DFT-PBEsol predicts that a lithium dopant on a gallium site in GaIr₂Ca₃ (R-3c, no. 167) (1-in-4 replacement) has a density of states within about 0.4 eV of the Fermi energy of 0.477 states/eV per atom.
DFT (r2SCAN) predicts that the (100) surface of LaRh2P2 (P4/nmm) (10.4 Å film) has a density of states within about 0.2 eV of the Fermi energy of 0.371 states/eV per atom.
DFT-PBEsol gives the (110) surface plane of MgSnN₂ (magnesium tin nitride) (I-42d, no. 122) (3.4 Å thick film) a VBM depth below vacuum of 5.42 eV.
r2SCAN+SOC gives MoTi₅(110) surface (P-1, no. 2) (5.3 Å thick film) a calculated bandgap of 0.00 eV.
hybrid DFT (HSE06) predicts that a neutral vacant bromine site in PtTl₂Cl₅Br (I4mm, no. 107) (supercell of 36 atoms) has an average outward breathing displacement of the defect's nearest neighbours of -0.074 Å and a greatest distance moved by any host atom of 0.197 Å.
DFT-PBEsol gives BiIn₃Au₂Pd₁₀ (Pmmm, no. 47) an average volume per atom of 16.2 A^3/atom.
DFT-PBEsol gives Ni₅Rh₂Ir (I4/mmm, no. 139) an average volume per atom of 11.8 A^3/atom.
rVV10 predicts that a sheet of Ge₂SnF₈ (C2/m, no. 12) (1L) has a calculated bandgap of 3.32 eV.
hybrid DFT (HSE06) gives the (010) surface of InAuNiSn (C2/m) (6.2 Å film) a WF of 4.43 eV.
DFT (r2SCAN) predicts that a neutral sodium-on-mercury antisite in HgNaF₃ (R3c, no. 161) (supercell size: 40 atoms, reference: pure elements) (remark: doubtful) has a formation enthalpy of -1.48 eV.
WC gives a neutral silicon-on-selenium antisite (site 2 of 2) in Sc₄SiSe₃ (I4/mmm, no. 139) (supercell of 32 atoms) a density of states within about 0.4 eV of the Fermi energy of 0.358 states/eV per atom.
r2SCAN+SOC gives Ni₃Ta (Pm-3n, no. 223) a density of states within about 0.4 eV of the Fermi energy of 0.830 states/eV per atom.
DFT-PBEsol gives Te substituting for Nb in tetragonal YNbO4 (I41/a) (25% Te) (remark: doubtful: this method may have relaxed the cell to another structure than the given one) a maximum local spin moment of 0.160 Bohr magnetons.
DFT (r2SCAN) gives ScAl4N5 (Imm2) a calculated bandgap of 3.27 eV. Measurements on Al0.8Sc0.2N (alloy, P63mc) find a band gap of 5.0 eV (film, absorption edge from spectroscopic ellipsometry).
DFT (r2SCAN) predicts that a neutral aluminum-on-calcium antisite (20-fold site) in Al₂Pt₇Ca₃ (C2/m, no. 12) (supercell of 36 atoms) has an average outward breathing displacement of the defect's nearest neighbours of -0.014 Å and a greatest distance moved by any host atom of 0.396 Å.
r2SCAN-L predicts that Pb substituting for Al in LaAg3Al2 (P6/mmm) (1 in 12) (remark: doubtful: it includes the strain energy of another functional's geometry) has a substitution energy E_sub of 0.93 eV.
PBEsol+DMFT predicts that a silicon dopant on a gallium site in GaNiPdMn (I-4m2, no. 119) (20% Si doping) has a maximum PM-phase persistent d-shell moment of 3.659 Bohr magnetons and a largest instantaneous d-electron local moment of 3.789 Bohr magnetons.
DFT (LDA) gives NiYMg₂(001) surface (Cmcm, no. 63) (12.3 Å thick film) (remark: doubtful: it includes the strain energy of another functional's geometry) a surface energy γ of 1.08 J m⁻².
HSEsol gives Ge substituting for As (4-fold site) in Ba3PAs (Cmmm) (1 in 6) a calculated largest eigenvalue gap in the neighborhood of the Fermi level of 0.495 eV, a calculated HOMO-LUMO gap of 0.495 eV, a M_tot per cell of 1 Bohr magnetons and a maximum local spin moment of 0.524 Bohr magnetons.
DFT (r2SCAN) predicts that ZnCdBa₂O₂S₂(11-20) surface (P3m1, no. 156) (10.2 Å thick film) has a surface energy γ of 0.51 J m⁻².
WC gives a cadmium dopant on an aluminum site (site 1 of 2) in Al₄Cu₁₅Ag (P4/mmm, no. 123) (25% Cd doping) a density of states within about 0.4 eV of the Fermi energy of 0.320 states/eV per atom.
DFT-PBEsol gives a zinc dopant on a niobium site (5-fold site) in γ-Nb₄N₃ (1-in-20 replacement) a density of states within about 0.4 eV of the Fermi energy of 0.403 states/eV per atom.
PBE0 gives BaSrW2O8 (I-4) a calculated bandgap of 6.86 eV.
hybrid DFT (HSE06) gives the (010) surface of HgGeSe (P21/m) (7.9 Å film) a calculated bandgap of 1.00 eV.